Crystal	Symmetry	System	Theory	Remark	Result	experiment
CaAsN	P2_1/m	-	rev-vdW-DF2	-	arithmetic mean of the Voigt and Reuss shear moduli 34.06 GPa; E_VRH 86.44 GPa; VRH Poisson's ratio 0.269; polycrystalline P-wave velocity 5.303 km/s; S-wave velocity of the polycrystalline material 2.981 km/s; elastic Debye temperature θ_D 372.5 K	-
Ge4SSe2Te	R3m	-	PBE0	-	computed E_g (direct) 1.538 eV	-
ScAuAg	P4/mmm	-	optB86b-vdW	-	mean atomic volume 18.2 Å³/atom	-
LiSr2AsO	P4/mmm	-	r2SCAN+rVV10	-	mean atomic volume 21.0 Å³/atom	-
Ga2AlN3	I-4m2	under 2.5 GPa	DFT (r2SCAN)	-	cell parameter a 3.143 angstrom; length of lattice vector c 13.30 angstrom; mass per unit volume 5.268 g/cm3; average nearest-neighbor distance 1.913 angstrom; shortest center-to-vertex distance in the Al coordination polyhedron 1.887 angstrom; maximum distance from Al to its first-shell neighbors 1.887 angstrom	-
BaCaMg2	C2/m	-	TM	-	mean atomic volume 34.7 Å³/atom	-
LiGeSb	P6_3mc	-	DFT (r2SCAN)	without LO-TO splitting	highest Γ-point phonon frequency 296 1/cm	-
TiW5	P-3m1	-	DFT-PBEsol	-	formation energy per atom -0.08 eV/atom	-
CsC2O2	C2/m	-	DFT (LDA)	-	mean atomic volume 17.2 Å³/atom	-
chalcopyrite CdGeP2	I-42d	(110) plane strained biaxially by -3%	MACE-MPA-0 (machine-learned potential)	-	softest optical mode frequency at q = 0 (negative if unstable) 52.85 1/cm	-
Ag3SiF7	Cm	(100) plane strained biaxially by +1.5%	DFT-PBEsol	-	maximum distance from F to its first-shell neighbors 2.218 angstrom; strain perpendicular to the (100) plane -1.645 %	-
PdAl2	I4/mmm	-	PET-OMAD-S (machine-learned potential)	-	energy relative to the Fm-3m phase 13.82 meV per atom	-
Ti5Pt3	Cmmm	-	DFT-PBEsol	-	softest optical mode frequency at q = 0 (negative if unstable) 46.94 1/cm	-
SrAl2Si2O8	P-3	-	DFT-PBEsol	-	softest optical mode frequency at q = 0 (negative if unstable) 104.2 1/cm	-
AlB2-type MnB2	P6/mmm	+0.75% uniaxial strain along [1-100]	EV93	-	total magnetic moment per atom 0.00 μB per atom	unstrained MnB2 (AlB2 type, P6/mmm): saturation moment per atom 0.0833 μB (bulk magnetic measurements)
Au2Br3Cl	Pm	-	r2SCAN+D3(BJ)	-	softest optical mode frequency at q = 0 (negative if unstable) 16.76 1/cm	-
TiZrW2N4	Amm2	fixed TiNbW2N4 cell	DFT-PBEsol	-	density of electronic states g(E) within roughly 0.2 eV on either side of the Fermi level 0.180 states/eV per atom	-
BaB2SiS6	P1	-	hybrid DFT (HSE06)	-	computed E_g (direct) 3.901 eV	-
K2SnH6	P-3m1	-	DFT-PBEsol	-	C13 9.31 GPa; C33 32.32 GPa; C44 12.24 GPa; VRH Poisson's ratio 0.221; polycrystalline P-wave velocity 3.749 km/s; S-wave velocity of the polycrystalline material 2.243 km/s	-
Ca4MgTe5	Immm	-	DFT-PBEsol	without LO-TO splitting	highest Γ-point phonon frequency 214 1/cm	-
Ca2ZnO2ClBr	I4mm	-	SevenNet-l3i5+D3(BJ) (machine-learned potential)	-	softest optical mode frequency at q = 0 (negative if unstable) 84.95 1/cm	-
CsLiZrF6	P312	-	DFT-PBEsol	-	hole effective mass m_h* harmonically averaged over directions 2.456 mₑ; arithmetic mean of the Voigt and Reuss shear moduli 10.00 GPa; E_VRH 26.25 GPa; C11 41.24 GPa; C12 18.71 GPa	-
Hf2InC	R3m	-	DFT (r2SCAN)	-	mass per unit volume 11.41 g/cm3; average nearest-neighbor distance 2.481 angstrom; cell parameter a 3.305 angstrom; length of lattice vector c 22.34 angstrom; mean distance d_avg of the 13 nearest atoms from the In site 3.266 angstrom	Hf2InC (P63/mmc): density 11.57 g/cm³ (theoretical density from lattice parameters)
B8 MgTe	-	(11-20) plane strained biaxially by +1.5%	DFT (r2SCAN)	-	mean atomic volume 26.8 Å³/atom	unstrained MgTe (P63mc): volume 32.42 Å³/atom (diffraction)